Task: estimate the PBEsol result for Ca3W2N6 in I4/mmm (-2.4% biaxial strain in the (001) plane).
Answer: electronic density of states near the Fermi level (within about 0.4 eV) 0.103 states/eV per atom, ΔE vs. the undeformed cell 17.22 meV/atom and mean in-plane stress (negative in compression) -8.685 GPa

Task: estimate the rMS-RPBEl result for Ti3WC3N in R3m (remark: doubtful: it includes the strain energy of another functional's geometry).
Answer: E<sub>f</sub> -0.9 eV atom⁻¹

Q: What does HSE06 give for Pd<sub>5</sub>ZnAs in P4/mmm?
A: The electronic density of states near the Fermi level (within about 0.2 eV) is 0.253 states/eV per atom, the Hill shear modulus is 59.08 GPa, the polycrystalline Young's modulus (Hill) is 157.7 GPa, the elastic stiffness constant C<sub>11</sub> is 217.1 GPa, the elastic stiffness constant C<sub>12</sub> is 135.8 GPa and the elastic stiffness constant C<sub>13</sub> is 126.1 GPa.

Q: What does HSE06 give for NaAcPb2SeS3 in Immm, orthorhombic (remark: doubtful: it includes the strain energy of another functional's geometry)?
A: The NaAcPb<sub>2</sub>S<sub>4</sub>–NaAcPb<sub>2</sub>Se<sub>4</sub> mixing energy (I4/mmm endmembers as reference) is 11.60 meV/atom.

Q: What does r²SCAN give for Ge9C in R3m (+1.6% uniaxial strain along [0001], other dimensions held)?
A: The average nearest-neighbor distance ⟨d<sub>NN</sub>⟩ is 2.323 Å, the minimum first-shell distance around Ge is 2.000 Å and the distance from germanium to the furthest atom in its first coordination sphere is 2.489 Å.

Task: estimate the HSE06 result for Ti6Si2C in P4/mmm.
Answer: cell volume per atom 15 A^3/atom

Q: What does HSE06 give for ordered In<sub>0.5</sub>Al<sub>1.5</sub>NAs in P3m1 (in the GaAl<sub>3</sub>N<sub>2</sub>As<sub>2</sub> lattice)?
A: The lowest ω<sub>opt</sub>(Γ) (< 0 if imaginary) is 44.37 cm⁻¹.

Task: estimate the WC result for Ti<sub>3</sub>RuCoCu in P4mm.
Answer: electronic density of states near the Fermi level (within about 0.4 eV) 0.944 states/eV per atom

Q: What does PET-OMat-S (machine-learned potential) give for CoGaGe in F-43m?
A: The E<sub>f</sub> is -0.2 eV atom⁻¹.

Q: What does r²SCAN+rVV10 give for Y<sub>2</sub>Ni<sub>2</sub>In in Immm?
A: The E<sub>f</sub> is -0.5 eV atom⁻¹.

Q: What does r²SCAN give for Mg3ZnS2Se2 in C2?
A: The cell volume per atom is 24 A^3/atom.

Task: estimate the LDA result for BaTiO3 in P21/m.
Answer: computed E<sub>gap</sub> 3.9 eV
When BaTiO3 (tetragonal, P4mm) is measured, the band gap is 3.2 eV.

Task: estimate the r²SCAN result for L12-ordered CoPt<sub>3</sub> (-1.5% (001) biaxial strain).
Answer: cell volume per atom 14 A^3/atom
Experiment gives unstrained CoPt3 (Pm-3m) a volume of 14.06 Å³/atom (diffraction).

Task: estimate the PET-MAD-S 1.6 (machine-learned potential) result for K2Li4LaAcAs4 in C2/m, monoclinic.
Answer: cell volume per atom 25 A^3/atom

Task: estimate the PBEsol result for Li2HgGeS2Te2 in Fmm2.
Answer: lowest ω<sub>opt</sub>(Γ) (< 0 if imaginary) 21.97 cm⁻¹

Q: What does SCAN give for cubic perovskite BaMoO<sub>3</sub>?
A: The cell volume per atom is 13 A^3/atom.